Computed values

GGA-PBEsol run on Ca1 Mn2 N1 P1 (Cmcm) (remark: without LO-TO splitting) finished: ω_max(Γ) = 743 cm-1
PET-OMat-S (machine-learned potential) run on Pd8 Sb1 Zn2 (C2/m) (remark: without LO-TO splitting) finished: ω_max(Γ) = 209 cm-1
PET-OMat-S (machine-learned potential) run on Co1 P1 Te1 (P213) (remark: without LO-TO splitting) finished: ω_max(Γ) = 361 cm-1
MEAM (force field) run on Co1 Fe4 Mn1 (P3m1) (remark: without LO-TO splitting) finished: ω_max(Γ) = 291 cm-1
GGA-PBEsol run on Al1 Ga1 S4 Sr1 (P4/nbm) (remark: without LO-TO splitting) finished: ω_max(Γ) = 479 cm-1
MEAM (force field) run on Co7Pt6 (R-3m) (remark: without LO-TO splitting) finished: ω_max(Γ) = 1269 cm-1
GGA-PBEsol run on Pb1 S1 Se1 Sn1 (Cm) (remark: without LO-TO splitting) finished: ω_max(Γ) = 244 cm-1
r²SCAN run on C2 La2 O1 (C2/c) (remark: without LO-TO splitting) finished: ω_max(Γ) = 1520 cm-1
SevenNet-0 (machine-learned potential) run on SrPO3F (P21/c) (remark: without LO-TO splitting) finished: ω_max(Γ) = 1139 cm-1 [measured: highest zone-centre phonon 1192 cm⁻¹ (powder, ATR infrared spectroscopy)]
GGA-PBEsol run on NaAlI4 (I-4) (remark: without LO-TO splitting) finished: ω_max(Γ) = 334 cm-1
rVV10 run on At2 Sn1 (P63mc) (remark: without LO-TO splitting) finished: ω_max(Γ) = 129 cm-1
MEAM (force field) run on Co8 Pt3 (C2/m) (remark: without LO-TO splitting) finished: ω_max(Γ) = 250 cm-1
rVV10 run on Mn2 S6 Sn1 (C2/m) (remark: without LO-TO splitting) finished: ω_max(Γ) = 335 cm-1
MACE-MPA-0 (machine-learned potential) run on Y4HfRh5 (P4/mmm) (remark: without LO-TO splitting) finished: ω_max(Γ) = 170 cm-1
GGA-PBEsol run on Au2 Cu1 Ni1 Sn2 (Immm) (remark: without LO-TO splitting) finished: ω_max(Γ) = 193 cm-1
r²SCAN run on Ge1 Mn1 Y1 (P4/nmm) (remark: doubtful; without LO-TO splitting) finished: ω_max(Γ) = 213 cm-1